Simulation summary

Task: estimate the SCAN result for cubic boron arsenide (+1% biaxial strain in the (001) plane, other dimensions held).
Answer: calculated E_gap 1.3 eV
Experimentally, unstrained BAs (zincblende, F-43m) has a band gap of 1.83 eV (single crystal, UV-Vis transmission).